Calculated properties

In₂YAlN₄ in P3m1, ε_biax = +2.25% in the (0001) plane | HSE06@PBE | computed band gap E_g 1.5 eV
CdIn₂Se₄ in I4̄2m, ε_biax = -1.2% in the (001) plane | TPSS | computed band gap E_g 0.9 eV; vs expt.: unstrained CdIn2Se4 (P-42m): band gap = 1.55 eV (photocurrent spectral response in a photoelectrochemical cell)